Calculations on columbite-type SnO$_{2}$ (external pressure of 6 GPa) with r²SCAN yield a lattice constant a of 4.690 Å, a lattice constant b of 5.683 Å, a lattice constant c of 5.193 Å, a density of 7.233 g/cm³, a mean distance to the nearest neighbour of 2.015 Å and a mean distance from the Sn site to its 6 nearest neighbours of 2.052 Å. Measurements on SnO2 (Pbcn) find a = 4.714, b = 5.727, c = 5.214 Å (powder, X-ray diffraction, on the paper's own axes). Measurements on SnO2 (cassiterite, P42/mnm) at ambient pressure find a density of 6.99 g/cm³ (pure material).
With GGA-PBEsol, we obtain for TiMoS5 (Pmn21) (at 1 GPa) (remark: doubtful: the cell's symmetry or starting geometry may have kept it from a lower structure) a volume of 22.2 Å³ per atom.